Calculated properties

formula  symmetry  case  method  remark  result  measured
CdMgC2S6  R-3  -0.5% biaxial strain in the (0001) plane  DFT (PBE)  -  hole effective mass mh* harmonically averaged over directions 1.082 m_e; E_strained − E_unstrained 0.334 meV atom⁻¹; mean in-plane stress σ∥ (positive = tensile) -0.502 GPa  -
Cd5ZnS3Se3  P3m1  -1% biaxial strain in the (0001) plane  HSE06@PBE  -  theoretical minimum direct band gap 1.449 eV  -
rhombohedral NiTiSi4  R-3m  -0.5% axial strain in the [11-20] direction  DFT (PBEsol)  -  unit cell dimension c 22.65 Å; density 4.202 g cm⁻³; nearest-neighbor distance averaged over all atoms 2.352 Å; smallest first-neighbour distance of titanium 2.575 Å; first-shell Ti bond distance (max.) 2.739 Å; average lateral strain 0.157 %  -
monoclinic Al2GaIn5N8  Cm  -  GFN1-xTB (tight binding)  -  mean atomic volume 15 Å^3/atom  -
antiperovskite ZnNi3N  -  -  rSCAN  doubtful: it includes the strain energy of another functional's geometry  E_f -0.2 eV atom⁻¹  -
rock-salt ScSe  Fm-3m  -  DFT (PBEsol)  -  density of states N(E) averaged over approximately EF ± 0.2 eV 0.587 states/eV per atom; mean Fermi velocity ⟨vF⟩ 6.723 10⁵ m/s  -
tetragonal InMn2NaTe4  I-42m  +4.5% axial strain in the [110] direction  DFT (PBEsol)  -  highest spin magnetic moment among all atomic sites 4.033 μ_B  -
orthorhombic Ru2WZr3Si3  Amm2  +1% isotropic strain within the (100) plane  DFT (PBEsol)  -  a-axis lattice constant 3.459 Å; lattice parameter b 11.90 Å; unit cell dimension c 6.980 Å; density 8.600 g cm⁻³; nearest-neighbor distance averaged over all atoms 2.572 Å; smallest first-neighbour distance of ruthenium 2.420 Å  -
rhombohedral W3Ta4ZrC8  R3m  -2.4% biaxial strain in (0001), no Poisson relaxation  DFT (PBEsol)  -  density of states N(E) averaged over approximately EF ± 0.4 eV 0.356 states/eV per atom; mean in-plane stress σ∥ (positive = tensile) -20.90 GPa  -
NiCu2Al  P2/m  -  PET-OMat-S (machine-learned potential)  -  lowest zone-center optical phonon frequency (negative if imaginary) 95.28 cm^-1  -
tetragonal ZnLiCsF4  P4/mmm  pressurized to 4 GPa  PBE+D3  -  me* 0.54 m_e  -
orthorhombic SnHfPb2O6  Pmm2  -  TPSS  -  hole effective mass mh* harmonically averaged over directions 0.659 m_e  -
cubic perovskite SrCoO3  Pm-3m  -2% biaxial strain in the (111) plane  DFT (PBEsol)  -  a-axis lattice constant 3.751 Å; density 6.128 g cm⁻³; nearest-neighbor distance averaged over all atoms 2.025 Å; smallest first-neighbour distance of cobalt 1.875 Å; first-shell Co bond distance (max.) 1.875 Å; strain along the (111) plane normal 1.412 %  unstrained SrCoO3 (Pm-3m): a = 3.829 Å (diffraction); unstrained SrCoO3 (perovskite, Pm-3m): density = 5.605 g/cm³ (from unit-cell volume)
YSc2AlN4  Cmme  -  PET-OMAD-S (machine-learned potential)  -  mean atomic volume 11 Å^3/atom  -
rhombohedral iron palladium  R-3m  -1% isotropic strain within the (0001) plane  MEAM (force field)  -  mean atomic volume 14 Å^3/atom  -
cubic InLi3  Fm-3m  cell parameters taken from Li3Hg  DFT (PBEsol)  -  density of states N(E) averaged over approximately EF ± 0.2 eV 0.381 states/eV per atom; mean Fermi velocity ⟨vF⟩ 8.682 10⁵ m/s; Hill-averaged shear modulus GH 17.77 GPa; VRH-averaged elastic modulus E 45.19 GPa; stiffness matrix element C11 42.87 GPa; stiffness matrix element C12 28.05 GPa  -
hexagonal thallium bismuth disulfide  P63/mmc  -  r2SCAN meta-GGA  doubtful: it includes the strain energy of another functional's geometry  E_f -0.5 eV atom⁻¹  -
Sr2SnTiO6  P4/mmm  -  DFT (PBEsol)  -  density 5.759 g cm⁻³; nearest-neighbor distance averaged over all atoms 2.130 Å; a-axis lattice constant 5.622 Å; unit cell dimension c 3.994 Å; ⟨dNN⟩ (Sn site, 6-fold coordination) 2.025 Å  -
monoclinic MoTi3Si4  Pm  -  DFT (PBEsol)  doubtful: it includes the strain energy of another functional's geometry  E_f -0.7 eV atom⁻¹  -
tetragonal LiKTe  P4/nmm  -1% isotropic strain within the (001) plane  SevenNet-l3i5 (machine-learned potential)  -  lowest zone-center optical phonon frequency (negative if imaginary) 59.21 cm^-1  -
D022 tantalum trialuminide  I4/mmm  -  DFT (PBEsol)  -  E_f -0.3 eV atom⁻¹  formation enthalpy = -26.1 kcal/mol (298 K)
vacancy-ordered double perovskite WRb2Cl6  Fm-3m  -3% isotropic strain within the (111) plane  r2SCAN meta-GGA  -  density of states N(E) averaged over approximately EF ± 0.2 eV 1.106 states/eV per atom  -
tetragonal BiMnK  P4/nmm  -  r2SCAN+rVV10  -  Hill-averaged shear modulus GH 14.77 GPa; VRH-averaged elastic modulus E 37.25 GPa; highest spin magnetic moment among all atomic sites 4.262 μ_B; Hill-averaged Poisson ratio 0.261; longitudinal sound velocity vl (polycrystalline) 2.886 km/s  ordered moment = 4.5 μB (powder, for Mn, 8.5 K, neutron diffraction)
orthorhombic Si2GeO6  C222  -2.4% isotropic strain within the (001) plane  DFT (PBEsol)  -  mean in-plane stress σ∥ (positive = tensile) -2.759 GPa  -
monoclinic GeSi5N8  Pm  +1% isotropic strain within the (001) plane  DFT (PBEsol)  doubtful  E_strained − E_unstrained 2.870 meV atom⁻¹  -
PbSn4Se5  I4/mmm  +1.5% uniaxial strain along [100]  HSE06 hybrid DFT  -  theoretical band gap Eg 0.0 eV  -
trigonal InB3N3P  P3m1  -  r2SCAN+rVV10  doubtful: it includes the strain energy of another functional's geometry  E_f 0.4 eV atom⁻¹  -
orthorhombic SnTi2O6  C222  -  DFT (PBE)  -  lowest zone-center optical phonon frequency (negative if imaginary) -31.38 cm^-1; orientationally averaged electronic relative permittivity εr,∞ 3.183  -
monoclinic LuYSi2O7  C2/m  -  MACE-MPA-0 (machine-learned potential)  -  Hill-averaged shear modulus GH 63.52 GPa; VRH-averaged elastic modulus E 165.8 GPa; largest normal-mode wavenumber at the simulation cell's Brillouin-zone center 1050 cm^-1; ΔE relative to the C2 configuration 0.894 meV atom⁻¹; Hill-averaged Poisson ratio 0.305; longitudinal sound velocity vl (polycrystalline) 6.741 km/s  -
tetragonal Al8NiCo2Fe  P4/mmm  pressurized to 4 GPa  RPBE  -  density of states N(E) averaged over approximately EF ± 0.4 eV 0.586 states/eV per atom  -
cubic AgTi  Pm-3m  cell parameters taken from LuAg  DFT (PBE)  -  magnetic moment 0.6 μ_B/atom  -
monoclinic Hf3SiO8  C2/m  -  r2SCAN meta-GGA  -  hole effective mass mh* harmonically averaged over directions 2.323 m_e  -